## As₃Be₄Rb (P4/mmm, No. 123)
DFT-PBEsol results
C13: 21.87 GPa
C33: 72.65 GPa
C44: 28.65 GPa
Poisson's ratio (Hill): 0.218
vL (polycrystal): 4.786 km/s
S-wave velocity of the polycrystalline material: 2.872 km/s

## 2H delafossite copper(I) aluminate, under uniaxial strain of +2.4% in the [11-20] direction
r²SCAN+D3(BJ) results
effective mass of electrons: 0.71 m_0

## AgMgRbTe₂ (I-4m2, No. 119)
DFT (r2SCAN) results
mean atomic volume: 32.3 Å^3/atom

## CrSCl (chromium sulfide chloride) (Pmmn, No. 59)
rev-vdW-DF2 results
mean atomic volume: 19.8 Å^3/atom

## Al₂As₂Ga₃N₃ (C2, No. 5), (001) biaxial strain, ε = +1.5%
DFT-PBEsol results
mean atomic volume: 14.9 Å^3/atom

## PtTi (P4/mmm, No. 123)
DFT (r2SCAN) results
formation energy: -0.97 eV/atom

## Ag₄FeSc₅ (P4/mmm, No. 123)
rev-vdW-DF2 results
remark: doubtful: it includes the strain energy of another functional's geometry
formation energy: -0.28 eV/atom

## AlCuGaPt (F-43m, No. 216)
DFT (LDA) results
N(E) within ~0.2 eV of EF: 0.236 states/eV per atom
avg. Fermi velocity vF: 10.68 10⁵ m/s

## As₃GeNb₂ (P-4m2, No. 115)
PET-MAD-S 1.6 (machine-learned potential) results
Voigt–Reuss–Hill shear modulus: 65.15 GPa
isotropic Young's modulus in the Voigt–Reuss–Hill (VRH) scheme: 163.6 GPa
C11: 174.3 GPa
C12: 95.84 GPa
C13: 53.98 GPa
C33: 250.9 GPa

## Se₄Ti₅ (I4/m, No. 87)
DFT (r2SCAN) results
N(E) within ~0.2 eV of EF: 0.719 states/eV per atom
Voigt–Reuss–Hill shear modulus: 44.96 GPa
isotropic Young's modulus in the Voigt–Reuss–Hill (VRH) scheme: 115.7 GPa
C11: 131.6 GPa
C12: 88.93 GPa
C13: 50.46 GPa

## AuBi (Cmmm, No. 65), keeping the AuIn lattice
PBEsol+SOC results
N(E) within ~0.2 eV of EF: 0.346 states/eV per atom
avg. Fermi velocity vF: 11.32 10⁵ m/s

## monoclinic zinc tungstate, (010) biaxial strain, ε = +1%
hybrid DFT (HSE06) results
lattice parameter a: 4.752 angstrom
cell length b: 5.685 angstrom
lattice constant c: 4.979 angstrom
density: 7.735 g cm⁻³
mean NN distance: 1.874 angstrom
shortest O–X distance (X in the first shell): 1.788 angstrom
lab value: ZnWO4 (monoclinic wolframite, P2/c): a = 4.684, b = 5.71, c = 4.922 Å (powder, diffraction, on the paper's own axes); unstrained ZnWO4 (P2/c): density = 7.87 g/cm³